{"formula": "MoTiCN", "sg": "R3m", "xc": "PBEsol", "atomic volume [Å³/atom]": 10}
{"formula": "Au₆PNbS₈", "sg": "P4̄m2", "xc": "HSE06", "atomic volume [Å³/atom]": 29}
{"formula": "PbCdF4", "sg": "P4/mmm", "case": "at 10 GPa", "xc": "PBEsol", "atomic volume [Å³/atom]": 14}
{"formula": "Li₅PO", "sg": "P4/mmm", "xc": "PET-OMat-S (machine-learned potential)", "atomic volume [Å³/atom]": 11}
{"formula": "barium magnesium oxide (BaMgO₂)", "sg": "P4/nmm", "xc": "LDA", "atomic volume [Å³/atom]": 15}
{"formula": "magnesium cadmium selenide (Mg₃Cd₄Se₇)", "sg": "R3m", "xc": "PET-MAD-S 1.6 (machine-learned potential)", "atomic volume [Å³/atom]": 28}
{"formula": "chalcopyrite GaAgS₂", "xc": "HSE06", "atomic volume [Å³/atom]": 22, "expt.": "volume = 21.30 Å³/atom (diffraction)"}
{"formula": "MnFeCo₂Pt₆ intermetallic", "sg": "P2₁/m", "xc": "SevenNet-l3i5 (machine-learned potential)", "remark": "not the ground state", "atomic volume [Å³/atom]": 14}
{"formula": "potassium lanthanum zirconium oxide (KLaZr₂O₆)", "sg": "Amm2", "xc": "SCAN", "atomic volume [Å³/atom]": 14}
{"formula": "lanthanum scandium oxide (LaScO₃)", "sg": "R3̄c", "xc": "PBEsol", "atomic volume [Å³/atom]": 13, "expt.": "LaScO3 (Pnma): volume = 13.31 Å³/atom (diffraction)"}
{"formula": "Zr2TiPd2Ni2As4", "sg": "Pm", "case": "+1.5% biaxial strain in the (001) plane", "xc": "r2SCAN", "atomic volume [Å³/atom]": 17}
{"formula": "FeZrF6", "sg": "Fm-3m", "xc": "r2SCAN", "atomic volume [Å³/atom]": 17}
{"formula": "rock salt PbTe", "sg": "Fm3̄m", "xc": "r²SCAN+rVV10", "atomic volume [Å³/atom]": 34, "expt.": "volume = 33.90 Å³/atom (diffraction)"}
{"formula": "TiFeBiSrO₆", "sg": "R3", "xc": "HSE06", "remark": "not the ground state", "atomic volume [Å³/atom]": 12}
{"formula": "HgMgSeTe", "sg": "Pmm2", "xc": "PET-OMat-S (machine-learned potential)", "atomic volume [Å³/atom]": 32}
{"formula": "GeSi₈C", "sg": "R3m", "case": "ε_[112̄0] = -4.5%, uniaxial", "xc": "r2SCAN", "atomic volume [Å³/atom]": 18}
{"formula": "barium strontium tungsten oxide (Ba₂SrWO₆)", "sg": "C2/m", "xc": "SG4", "atomic volume [Å³/atom]": 16}
{"formula": "Sn₂Pb₄Se₅Te", "sg": "P3m1", "case": "external pressure of 4 GPa", "xc": "CAM-B3LYP+SOC", "atomic volume [Å³/atom]": 29}
{"formula": "KSrCO3F", "sg": "P-6m2", "case": "-1% biaxial strain in the (0001) plane", "xc": "WC", "atomic volume [Å³/atom]": 16, "expt.": "unstrained KSrCO3F (P-6m2): volume = 16.07 Å³/atom (293 K, diffraction)"}
{"formula": "SrMgZnSi2", "sg": "P42/mmc", "xc": "r2SCAN", "atomic volume [Å³/atom]": 21}
{"formula": "strontium palladium zinc germanide (Sr₂Pd₃ZnGe₄)", "sg": "P4̄m2", "xc": "SevenNet-l3i5 (machine-learned potential)", "atomic volume [Å³/atom]": 20}
{"formula": "ferroelectric thiourea (CH₄N₂S)", "xc": "HSE06+D3", "atomic volume [Å³/atom]": 11}
{"formula": "SnCdTlKSe₄", "sg": "I222", "xc": "PET-OMat-S (machine-learned potential)", "atomic volume [Å³/atom]": 30}
{"formula": "Mo₂Ti₃C₂N₃", "sg": "R3m", "case": "external pressure of 8 GPa", "xc": "r2SCAN", "atomic volume [Å³/atom]": 10}
{"formula": "Ru₇Mo₃ intermetallic", "sg": "P6̄m2", "xc": "PBEsol", "atomic volume [Å³/atom]": 14}
{"formula": "Ca2MnI6", "sg": "R-3", "xc": "BEEF-vdW", "atomic volume [Å³/atom]": 42}
{"formula": "ZrCu₈ intermetallic", "sg": "I4/mmm", "xc": "SevenNet-l3i5 (machine-learned potential)", "atomic volume [Å³/atom]": 13}
{"formula": "PdB₂F₈", "sg": "C2/m", "xc": "rev-vdW-DF2", "remark": "doubtful", "atomic volume [Å³/atom]": 13}
{"formula": "C₁₄H₄Te₁₂", "sg": "P1̄", "case": "external pressure of 4.5 GPa", "xc": "r²SCAN+D3(BJ)", "atomic volume [Å³/atom]": 17}
{"formula": "Nb₈Mo₆FeNi intermetallic", "sg": "Fmmm", "xc": "r2SCAN", "atomic volume [Å³/atom]": 16}
{"formula": "TiSi₃O₈", "sg": "P2/m", "case": "under biaxial strain of +1% in the (001) plane", "xc": "r2SCAN", "atomic volume [Å³/atom]": 9}
{"formula": "copper indium bismuth selenide (CuIn₂BiSe₂)", "sg": "I4̄m2", "xc": "PBEsol", "atomic volume [Å³/atom]": 28}